Simulation summary

## alpha-quartz SiO2 (P3121)
GW (G0W0 from PBEsol) results
theoretical minimum vertical band gap: 9.180 eV
observed: SiO2 (P42/mnm): optical gap 8.75 eV (single crystal, 290 K, optical absorption threshold)

## LuSe4Ta (P2/c)
HSE06 results
theoretical minimum vertical band gap: 1.233 eV

## Ag2BrCl3Cs3I (I-4m2)
HSE06 results
theoretical minimum vertical band gap: 3.779 eV

## 2H-molybdenum(IV) telluride, sheared by +4.5% between the [1-100] and [0001] axes
HSE06 results
theoretical minimum vertical band gap: 1.393 eV
observed: unstrained MoTe2 (P63/mmc): smallest direct gap 1.03 eV (room-temperature photoluminescence)